First-principles data

- trigonal TiSiC2 (P3m1), -0.75% biaxial strain parallel to (0001): PBEsol (remark: doubtful) average electronic part of the relative permittivity 14.27
- trigonal V8Al2C3N3 (P3m1): PET-OMat-S (machine-learned potential) elastic constant C44 156.7 GPa
- orthorhombic CdHgSTe (Pmm2), +0.5% biaxial strain parallel to (001): PBE strain energy 0.160 meV/atom, half-trace of the in-plane stress tensor (compression negative) 0.198 GPa
- cubic cesium antimonide (Fm-3m), at a pressure of 0.5 GPa: PBE hole effective mass (harmonic mean over directions) 0.619 m_0
- cubic Ir3Si (Pm-3m), using the Ni3Si cell parameters: r²SCAN lowest optical phonon frequency at Γ (imaginary shown as negative) 183.4 1/cm
- HfNbGeO6 (Imm2): PBEsol average DOS within approximately ±0.2 eV of the Fermi level 0.099 states/eV per atom
- cubic rubidium sulfide, -1% biaxial strain parallel to (001): r²SCAN lowest optical phonon frequency at Γ (imaginary shown as negative) 81.39 1/cm
- cubic LiPtIn2 (Fm-3m): SCAN average DOS within approximately ±0.2 eV of the Fermi level 0.218 states/eV per atom, average electron speed at the Fermi level 12.22 10⁵ m/s
- orthorhombic SrCo2CO (Fmmm): PET-OMat-S (machine-learned potential) (remark: doubtful: it relaxed to a cell whose proportions differ from the given one's by over 8%) lowest optical phonon frequency at Γ (imaginary shown as negative) -106.1 1/cm
- rhombohedral FeMg3S8 (R-3): PBEsol (remark: doubtful: the gap is so narrow that the bands may be inverted) hole effective mass (harmonic mean over directions) 1.484 m_0
- triclinic FeZn7Ge4O16 (P-1): r²SCAN net magnetization 0.14 μB/atom
- trigonal VSnSe4 (P-3m1), -2.4% biaxial strain parallel to (0001): LDA net magnetization 0.15 μB/atom
- YRe2SiC (Cmcm), +1.2% shear strain between [010] and [001]: PET-OMat-S (machine-learned potential) strain energy 0.476 meV/atom, stress in shear 0.799 GPa
- SnSi3 (P3m1), on the lattice of GeSi3: LDA average DOS within approximately ±0.2 eV of the Fermi level 0.122 states/eV per atom
- monoclinic titanium tetrachloride (TiCl4) (P2/c), using the ZrCl4 cell parameters: HSE03 computed smallest valence-to-conduction band gap at the same k-point 3.513 eV
- CaSrTi2O6 (P4/mmm), at 6 GPa: SevenNet-0 (machine-learned potential) volume 11.6 Å³ per atom
- monoclinic Rb2NiP2O7 (Cm): PBE+U volume 14.7 Å³ per atom
- rhombohedral HfZrSe4 (R-3m), at a pressure of 6 GPa: rev-vdW-DF2 volume 20.5 Å³ per atom
- trigonal SrNbBiS6 (P312): RPBE (remark: doubtful: it includes the strain energy of another functional's geometry) heat of formation -0.56 eV atom⁻¹
- orthorhombic HfSnO4 (Cmmm), +1.5% shear deformation between [010] and [001]: PET-OMat-S (machine-learned potential) (remark: without LO-TO splitting) ω_max(Γ) 737 1/cm
- rhombohedral Sr3ZnPtO6 (R-3c): PBE volume 14.1 Å³ per atom; vs expt.: volume 13.65 Å³/atom (293 K, diffraction)
- monoclinic Cd2Hg3Se2Te3 (Cm): PBE heat of formation -0.32 eV atom⁻¹
- rhombohedral SrHgF3 (R3c): PET-MAD-S 1.6 (machine-learned potential) G_Hill 10.96 GPa, Young's modulus (Voigt–Reuss–Hill average) 30.53 GPa, elastic constant C11 80.91 GPa, elastic constant C12 59.04 GPa, elastic constant C13 43.05 GPa, elastic constant C33 40.64 GPa
- tetragonal Cu6AuSn (P4/mmm): SevenNet-l3i5 (machine-learned potential) (remark: without LO-TO splitting) ω_max(Γ) 208 1/cm